{"formula": "LiUN2", "sg": "I41/amd, #141", "case": "Y-on-U substitution, with 25% yttrium", "xc": "HSE06", "total magnetization of the cell [μ_B]": 1, "max. atomic spin moment ms [μ_B]": 1.057}
{"formula": "ScAuAg", "case": "film, in (100) orientation,, t ≈ 9 Å, outermost Ag atoms replaced with Pd", "xc": "PBEsol", "⟨dNN⟩ [Å]": 2.749, "thickness excluding van der Waals radii [Å]": 6.956, "dNN between a substituted site and the rest of the film [Å]": 2.688}
{"formula": "In7NP6", "sg": "Cm", "case": "Sb substituting for P (site 3 of 3), 1 in 12", "xc": "r2SCAN", "substitution energy E_sub [eV]": 0.69}
{"formula": "CaPb2Br6", "case": "S substituting for Br (next to 3 Pb) in a sheet, 1 in 18", "xc": "HSE06", "ionization potential (IP) [eV]": 7.41}
{"formula": "CrNbF6", "sg": "P4/mmm, #123", "experiment": "CrNbF6 (I4/mmm): volume 16.22 Å³/atom (293 K, diffraction)", "xc": "r2SCAN", "volume per atom [A^3/atom]": 15.9}
{"formula": "HfTaSnSe6", "sg": "Cm, #8", "case": "two-dimensional crystal, 2L", "xc": "optB88-vdW", "work function Φ [eV]": 5.45}
{"formula": "Ca3Mg4", "sg": "I4/mmm", "case": "(101) surface, 3.7 Å film", "xc": "r2SCAN", "⟨dNN⟩ [Å]": 3.250, "geometric slab thickness excluding atomic radii [Å]": 2.469, "shortest interatomic distance d_min [Å]": 3.145}
{"formula": "ZrTa4C5", "sg": "I4/mmm, #139", "case": "neutral vacancy on the Ta sublattice (site 1 of 2), supercell size: 50 atoms, reference: pure elements", "xc": "HSE06", "remark": "doubtful: it includes the strain energy of another functional's geometry", "E_f [eV]": 4.82}
{"formula": "KH2MnPO5", "sg": "Pmn21", "case": "(100) surface, 11.3 Å film", "xc": "PBEsol", "remark": "not the ground state", "ionization potential (IP) [eV]": 4.17}
{"formula": "ZrIBr2", "sg": "Ama2, #40", "case": "Te-on-I substitution, 1 of 8 replaced", "xc": "r2SCAN", "remark": "doubtful: the cells may differ in a second way, such as a distortion that only some of them made, so their differences needn't come from the stated change", "DOS within ~0.4 eV of EF [states/eV per atom]": 0.191}
{"formula": "Ba2SrAl2SnO9", "sg": "P-3m1, #164", "xc": "MS-B86bl", "volume per atom [A^3/atom]": 12.7}
{"formula": "HoAu2Si2", "sg": "I4/mmm, #139", "xc": "r2SCAN", "DOS within ~0.2 eV of EF [states/eV per atom]": 0.922, "spin polarization P close to the Fermi level [%]": -73.85, "max. atomic spin moment ms [μ_B]": 3.722}
{"formula": "Na4OBr2", "sg": "I4/mmm, #139", "xc": "PBEsol", "max. Γ phonon freq. (computed cell) [cm⁻¹]": 404.6}
{"formula": "In2Se", "sg": "P-3m1", "case": "(10-11) surface, 8.9 Å film", "xc": "PBEsol", "DOS within ~0.2 eV of EF [states/eV per atom]": 0.341}
{"formula": "BeZn2S3 (010)", "sg": "Imm2, #44", "case": "film thickness 11.0 Å", "xc": "MGGAC", "ionization potential (IP) [eV]": 6.56}
{"formula": "W3PN2", "sg": "P-62c, #190", "xc": "PBEsol", "calculated VBM–CBM gap [eV]": 0.00}